First-principles data

Formula & Space group & Method & Volume per atom [Å3/atom] & experiment \\
\hline
CsAg3Se2 & P-3m1 & GGA-PBE & 36 & CsAg3Se2 (C2/m): volume 26.02 Å³/atom (diffraction) \\